{"compound": "galena (lead sulfide)", "space_group": "Fm-3m, No. 225", "method": "DFT (r2SCAN)", "atomic volume [Å³ per atom]": 26.7, "experiment": "volume 26.06 Å³/atom (250 K, diffraction)"}
{"compound": "tetragonal Ba2 O6 Sn1 Zr1", "space_group": "P4/mmm, No. 123", "system": "pressure: 8 GPa", "method": "rigid-ion Morse (force field)", "atomic volume [Å³ per atom]": 13.8}
{"compound": "hexagonal N2 W1 Zr1", "space_group": "P-6m2, No. 187", "system": "uniaxial strain ∥ [0001]: +3%", "method": "revTPSS", "atomic volume [Å³ per atom]": 11.1}
{"compound": "monoclinic Al1 Ga5 P6", "space_group": "Cm, No. 8", "method": "DFT-PBE", "atomic volume [Å³ per atom]": 20.9}
{"compound": "monoclinic Ge1 O7 Si1 Y2", "space_group": "Cm, No. 8", "method": "DFT-PBEsol", "atomic volume [Å³ per atom]": 13.5}
{"compound": "Hf3BC2", "space_group": "I4/mmm", "system": "at 16 GPa", "method": "PET-MAD-S 1.6 (machine-learned potential)", "atomic volume [Å³ per atom]": 12.0}
{"compound": "ZrRuC", "space_group": "P-62m", "method": "PET-MAD-S 1.6 (machine-learned potential)", "atomic volume [Å³ per atom]": 12.6}
{"compound": "spinel tin nitride", "space_group": "Fd-3m, No. 227", "method": "DFT-PBEsol", "atomic volume [Å³ per atom]": 13.2}